Simulation summary

Compound & Symmetry & Theory & Remark & E_f [eV/atom] & experiment \\
\hline
YRhAuCu & Pmmm & hybrid DFT (HSE06) & - & -0.64 & - \\
C3 Ge1 Si5 Sn3 & #8 & LAK & doubtful: it includes the strain energy of another functional's geometry & 0.40 & - \\
Mg1 Na1 Sb1 & #129 & DFT-PBEsol & - & -0.51 & - \\
Sr2CdO3 & Immm & DFT (r2SCAN) & - & -2.39 & - \\
CuAu-ordered CuInS2 & P-4m2 & DFT (LDA) & - & -0.59 & CuInS2 (I-42d): formation enthalpy = -222 kJ/mol (give or take 0.034, from 902 to 1,110 K, by Knudsen-cell mass spectrometry) \\
VMo6 & R-3m & PET-OMat-S (machine-learned potential) & - & -0.06 & - \\
ScZnIn & F-43m & WC & - & -0.36 & - \\
Ga1 Li1 S1 Te1 & #24 & r2SCAN-L & - & -0.91 & - \\
Ni4 Sn1 Zr1 & #216 & DFT-PBEsol & - & -0.43 & - \\
Ag2 In1 Ni3 & #166 & DFT-PBEsol & - & 0.11 & - \\
PtZn2Ga & P63/mmc & DFT (r2SCAN) & - & -0.46 & - \\
MgCd4S5 & Imm2 & DFT (LDA) & doubtful: it includes the strain energy of another functional's geometry & -0.84 & - \\
Ga1 In3 Te4 & #160 & DFT (LDA) & doubtful: it includes the strain energy of another functional's geometry & -0.30 & - \\
CuPt-ordered GaAlAs2 & - & DFT-PBEsol & - & -0.37 & - \\
ZrV2N & P4/nmm & rSCAN & doubtful: it includes the strain energy of another functional's geometry & -1.00 & - \\
Ga1 Hg2 Y3 & #123 & rev-vdW-DF2 & - & -0.60 & - \\
La3Ag & P4/mmm & r2SCAN+D4 & - & -0.11 & - \\
RuAl (ruthenium aluminide) & #123 & hybrid DFT (HSE06) & doubtful: it includes the strain energy of another functional's geometry & -0.82 & RuAl (Pm-3m): formation enthalpy = -109 kJ/mol (calorimetry) \\
Hg1 P1 S2 Se1 & #12 & r2SCAN+D3(BJ) & - & -0.28 & - \\
Au2 Ba2 Ge4 Sb1 Sn1 & #38 & optB86b-vdW & doubtful: it includes the strain energy of another functional's geometry & -0.51 & - \\
Al6 Nb1 Ta1 & #12 & SCAN & doubtful: it includes the strain energy of another functional's geometry & -0.41 & - \\
Al3 Cu2 Ni1 Zr3 & #189 & hybrid DFT (HSE06) & - & -0.56 & - \\
Ca1 Ge1 Pt2 Ti1 & #119 & DFT (r2SCAN) & - & -0.91 & - \\
Cu2 Ni3 W1 & #123 & hybrid DFT (HSE06) & doubtful: it includes the strain energy of another functional's geometry & 0.16 & - \\